| crystal | symmetry | system | functional | remark | result | experimental value |
|---|---|---|---|---|---|---|
| PbZrO3 | Amm2 | - | HSE06@PBE | - | computed band gap 3.7 eV | - |
| cadmium mercury sulfide (Cd2Hg5S7) | R3m, no. 160 | - | PBEsol | - | cell volume per atom 25 A^3/atom | - |
| Sn2SeTe | R-3m, no. 166 | with the lattice vectors of Ge2SeTe | PW91 | - | computed band gap 0.0 eV | - |
| Al-Au compound Al2Au | I4/mcm, no. 140 | biaxial ε_∥ = +2.25%, (110) plane | PBEsol | - | cell volume per atom 17 A^3/atom | unstrained Al2Au (Fm-3m): volume 18.00 Å³/atom (diffraction) |
| MoSeTe | - | two-dimensional (2D) nanosheet | HSEsol | doubtful | electron affinity 3.3 eV | - |
| ZrSnS4 | - | sheet, +2% uniaxial strain in its plane, at right angles to a shortest lattice vector | GLLB-SC | - | m_e* 0.36 mₑ | - |
| L10 ZnPt | - | - | CHGNet 0.3.0 (machine-learned potential) | doubtful: it relaxed to a cell whose proportions differ from the given one's by over 8% | cell volume per atom 15 A^3/atom | volume 14.40 Å³/atom (diffraction) |
| CuAu-ordered InAgSe2 | - | biaxially strained by +3% in the (110) plane, cell otherwise fixed | MACE-MPA-0+D3(BJ) (machine-learned potential) | - | softest optical mode frequency at q = 0 (negative if unstable) 33.16 cm-1 | - |
| CuAu-ordered GaInSb2 | - | +1.8% shear, axes [100] and [001] | MACE-MPA-0 (machine-learned potential) | - | strain energy E_s 0.973 meV per atom; τ_shear 0.527 GPa | - |
| gallium aluminum antimonide (GaAlSb2) | P-4m2, no. 115 | - | PBEsol | - | cell volume per atom 29 A^3/atom | - |
| potassium copper hydride (KCuH3) | I4/mcm, no. 140 | biaxially strained by +3% in the (001) plane, cell otherwise fixed | PET-OMAD-S (machine-learned potential) | - | softest optical mode frequency at q = 0 (negative if unstable) 92.47 cm-1 | - |
| wurtzite AlSb | - | - | PBEsol | - | computed band gap 1.0 eV | AlSb (F-43m): band gap 1.63 eV (300 K) |
| platinum palladium silicide (PtPdSi2) | Pmn2_1, no. 31 | under uniaxial strain of +0.8% in the [100] direction | PET-MAD-S 1.6 (machine-learned potential) | - | strain energy E_s 0.342 meV per atom; uniaxial stress (tension positive) 0.921 GPa | - |
| PbSiP2 | P3m1, no. 156 | with the lattice vectors of PbSiAs2 | PBE | - | DOS within ~0.2 eV of E_F 0.569 states/eV per atom; average v_F 4.482 10⁵ m/s | - |
| L12 MnNi3 | Pm-3m, no. 221 | - | MEAM (force field) | - | softest optical mode frequency at q = 0 (negative if unstable) 212.7 cm-1 | - |
| Ca2SeSO6 | Pmn21 | +2.4% biaxial strain in the (001) plane | PBEsol | - | computed band gap 4.2 eV | - |